Simulation summary

According to HSE06, KTlCu4Nb2S8 (Pm) has a density of 3.949 g/cm^3, an average nearest-neighbor distance of 2.424 Å, a lattice parameter a of 5.573 Å, a b of 7.577 Å, a cell length c of 9.706 Å and an interaxial angle β in the conventional cell of 105.4 °.

At the r²SCAN level, Ti4Mg3 (P6/mmm) shows a density of 3.352 g/cm^3, an average nearest-neighbor distance of 2.647 Å, a lattice parameter a of 5.337 Å, a cell length c of 5.310 Å and a mean Mg-site bond distance (CN = 12) of 2.943 Å.

At the r²SCAN level, TaVC2 (P4/mmm) shows a density of 10.44 g/cm^3, an average nearest-neighbor distance of 2.162 Å, a mean Ta–neighbor distance (6 nearest neighbors) of 2.167 Å and a mean V–neighbor distance (6 nearest neighbors) of 2.167 Å.

According to r²SCAN, WTi2Al (P42/mmc) has a density of 7.979 g/cm^3, an average nearest-neighbor distance of 2.557 Å, a lattice parameter a of 4.994 Å, a cell length c of 5.116 Å and a mean Ti-site bond distance (CN = 14) of 2.931 Å.

At the r²SCAN level, Hf2Mo2C3N (Pmmm) shows a density of 10.87 g/cm^3, an average nearest-neighbor distance of 2.173 Å, a lattice parameter a of 3.308 Å, a b of 4.394 Å, a cell length c of 6.297 Å and a mean Mo-site bond distance (CN = 6) of 2.264 Å.

At the r²SCAN level, HgZn4S4Se (Imm2) shows a density of 5.204 g/cm^3, an average nearest-neighbor distance of 2.375 Å, a lattice parameter a of 3.907 Å, a b of 3.907 Å, a cell length c of 27.98 Å and a mean Hg-site bond distance (CN = 4) of 2.549 Å.

According to GGA-PBEsol, Ge3PbC4 (Pm) has a density of 6.684 g/cm^3, an average nearest-neighbor distance of 1.858 Å, a lattice parameter a of 4.785 Å, a b of 2.855 Å, a cell length c of 8.703 Å and an interaxial angle β in the conventional cell of 98.64 °.

According to HSE06, Sr3In2O5Se (P4/mmm) has a density of 5.647 g/cm^3, an average nearest-neighbor distance of 2.365 Å, a lattice parameter a of 4.144 Å, a cell length c of 11.16 Å and an average distance from the Sr site to its first coordination shell of 2.853 Å.

At the r²SCAN level, La3Y3Al2C2 (Fmmm) shows a density of 4.873 g/cm^3, an average nearest-neighbor distance of 2.719 Å, a lattice parameter a of 9.852 Å, a b of 10.16 Å, a cell length c of 10.37 Å and a mean Y–neighbor distance (2 nearest neighbors) of 2.464 Å.

At the r²SCAN level, ZrRh2Cu (Fm-3m) shows a density of 9.966 g/cm^3, an average nearest-neighbor distance of 2.692 Å, a lattice parameter a of 6.217 Å and a mean Zr-site bond distance (CN = 8) of 2.692 Å.

According to r²SCAN, YAgAuIn (I-4m2) has a density of 10.09 g/cm^3, an average nearest-neighbor distance of 3.006 Å, a mean Ag–neighbor distance (8 nearest neighbors) of 3.006 Å and a mean Au–neighbor distance (8 nearest neighbors) of 3.006 Å.

According to r²SCAN, Ba5MgS6 (C2/m) has a density of 4.093 g/cm^3, an average nearest-neighbor distance of 2.992 Å, a lattice parameter a of 7.670 Å, a b of 13.28 Å, a cell length c of 7.636 Å and an interaxial angle β in the conventional cell of 109.6 °.

According to HSE06, Pb4GeTe5 (I4/mmm) has a density of 7.714 g/cm^3, an average nearest-neighbor distance of 3.136 Å, a lattice parameter a of 4.546 Å, a cell length c of 32.08 Å and a mean Ge-site bond distance (CN = 6) of 3.148 Å.

Experimentally, ScB2 (P6/mmm) has a density of 3.667 g/cm³ (X-ray density) and a = 3.15, c = 3.52 Å (diffraction). According to GGA-PBEsol, AlB2-type ScB2 (P6/mmm) has a density of 3.750 g/cm^3, an average nearest-neighbor distance of 2.039 Å, a lattice parameter a of 3.126 Å, a cell length c of 3.484 Å and a mean Sc-site bond distance (CN = 12) of 2.508 Å.

At the HSE06 level, Cs2RbIrCl6 (Fm-3m) shows a density of 3.859 g/cm^3, an average nearest-neighbor distance of 2.733 Å, a lattice parameter a of 10.92 Å and a mean Rb-site bond distance (CN = 6) of 3.106 Å.

At the r²SCAN level, MgCd2ZnS4 (Pm) shows a density of 3.959 g/cm^3, an average nearest-neighbor distance of 2.420 Å, a lattice parameter a of 6.598 Å, a b of 4.025 Å, a cell length c of 6.991 Å and an interaxial angle β in the conventional cell of 90.06 °.